Calculated properties

According to HSE06, Li₁₁Sr₂N₅ (space group Cmmm, orthorhombic) has a calculated smallest valence-to-conduction band separation at the same k-point of 0.73 eV.
According to HSE06, GdBi₂I₄Br (space group P2₁/m, monoclinic) has a calculated smallest valence-to-conduction band separation at the same k-point of 1.78 eV.
According to HSE06, Cs3LiPb4 (space group Cmcm) has a calculated smallest valence-to-conduction band separation at the same k-point of 0.13 eV.
According to r2SCAN+U, Na₂FeTeO₆ (space group P1, triclinic) has a calculated smallest valence-to-conduction band separation at the same k-point of 0.57 eV.
According to HSE06, Be₃Sb₂ (space group P4₂/nmc, tetragonal) has a calculated smallest valence-to-conduction band separation at the same k-point of 0.57 eV.
At the r2SCAN level, Cs2Ti2O5 (space group C2/m) shows a calculated smallest valence-to-conduction band separation at the same k-point of 3.92 eV.
According to r2SCAN+rVV10, KAg₂BS₃ (space group P2/c, monoclinic) has a calculated smallest valence-to-conduction band separation at the same k-point of 1.98 eV.
At the HSE06 level, rock-salt SrPo shows a calculated smallest valence-to-conduction band separation at the same k-point of 2.41 eV.
According to r2SCAN+U, Li₁₃Co₆RuO₂₀ (space group Cm, monoclinic) has a calculated smallest valence-to-conduction band separation at the same k-point of 0.63 eV.
According to HSE06, KCuMoS4 (space group I-4) has a calculated smallest valence-to-conduction band separation at the same k-point of 2.37 eV.
At the HSEsol level, Cs₃Li₃TeSe₂ (space group Pmmn, orthorhombic) shows a calculated smallest valence-to-conduction band separation at the same k-point of 3.13 eV, a calculated electronic band gap Eg with SOC included of 2.92 eV, a ρ of 4.33 g cm⁻³ and an E_hull (compound itself excluded from the hull) of 12 meV per atom.
At the HSE06 level, CsBaAsP₆ (space group P2₁/m, monoclinic) shows a calculated smallest valence-to-conduction band separation at the same k-point of 2.25 eV.
At the HSE06 level, ferroelectric Sn₂P₂S₆ shows a calculated smallest valence-to-conduction band separation at the same k-point of 3.03 eV.
At the HSE06+D3 level, K₂BiO₂Cl (space group P2/c, monoclinic) shows a calculated smallest valence-to-conduction band separation at the same k-point of 3.09 eV, a ρ of 4.29 g cm⁻³ and an E_hull (compound itself excluded from the hull) of 74 meV per atom.
According to HSE06, Bi₂IBr (space group C2/m, monoclinic) has a calculated smallest valence-to-conduction band separation at the same k-point of 0.97 eV. Experimentally, BiBr0.5I0.5 (alloy, C2/m) has a band gap of 0.1 eV (77 K, laser ARPES on cleaved).
According to HSE06, HgSiN₂ (space group Pna2₁, orthorhombic) has a calculated smallest valence-to-conduction band separation at the same k-point of 2.13 eV.
At the HSE06 level, Na₂YbCdSb₂ (space group Pmc2₁, orthorhombic) shows a calculated smallest valence-to-conduction band separation at the same k-point of 0.85 eV.
At the HSE06 level, Pb2CdF6 (space group Immm) shows a calculated smallest valence-to-conduction band separation at the same k-point of 5.48 eV, a ρ of 7.36 g cm⁻³ and an E_hull (compound itself excluded from the hull) of 13 meV per atom.
At the PBE level, Sr2SiSe4 (space group P21/m) shows a calculated smallest valence-to-conduction band separation at the same k-point of 2.14 eV.
At the HSE06 level, CsLuBiF7 (space group Cmcm) shows a calculated smallest valence-to-conduction band separation at the same k-point of 6.78 eV.
At the HSE06 level, CdAl2GeAs4 (space group I-42m) shows a calculated smallest valence-to-conduction band separation at the same k-point of 1.77 eV.
According to HSEsol, Zr₄I₅Br₃ (space group Pm, monoclinic) (spin-paired calculation) has a calculated smallest valence-to-conduction band separation at the same k-point of 0.78 eV and a ρ of 5.60 g cm⁻³.
At the HSE06 level, Mg₂TiO₄ (space group Imma, orthorhombic) shows a calculated smallest valence-to-conduction band separation at the same k-point of 5.23 eV, a ρ of 3.57 g cm⁻³ and an E_hull (compound itself excluded from the hull) of 25 meV per atom. As measured, Mg2TiO4 (cubic, Fd-3m) has a density of 3520 kg/m³.
According to r2SCAN+U, Cs₃NiCl₅ (space group P6₃/mcm, hexagonal) has a calculated smallest valence-to-conduction band separation at the same k-point of 1.12 eV.
At the HSE06 level, LaOF (space group P4₂/mmc, tetragonal) shows a calculated smallest valence-to-conduction band separation at the same k-point of 5.48 eV, a ρ of 6.13 g cm⁻³ and an E_hull (compound itself excluded from the hull) of 124 meV per atom. Measurements on LaOF (phase not stated) find a density of 6.02 g/cm³.
According to HSE06, Li₂PtF₆ (space group P3̄1m, trigonal) has a calculated smallest valence-to-conduction band separation at the same k-point of 4.92 eV.
According to HSE06, Cs2Mg3SiAs4 (space group C222) has a calculated smallest valence-to-conduction band separation at the same k-point of 1.90 eV.
At the PBE level, BiI₃ (space group Pnma, orthorhombic) shows a calculated smallest valence-to-conduction band separation at the same k-point of 2.90 eV. Experimentally, BiI3 (R-3) has a smallest direct gap of 1.96 eV (single crystal, spectroscopic ellipsometry).
At the r2SCAN+rVV10 level, RbGd2AgS4 (space group Cmcm) shows a calculated smallest valence-to-conduction band separation at the same k-point of 1.75 eV.
According to HSE06, EuSi(PO4)2 (space group P-3) has a calculated smallest valence-to-conduction band separation at the same k-point of 4.42 eV and a ρ of 4.41 g cm⁻³.
At the HSE06 level, LiTlPo (space group R-3m) shows a calculated smallest valence-to-conduction band separation at the same k-point of 1.53 eV.
At the HSE06 level, Ca₂Mg₃CdN₄ (space group P3m1, trigonal) shows a calculated smallest valence-to-conduction band separation at the same k-point of 1.82 eV.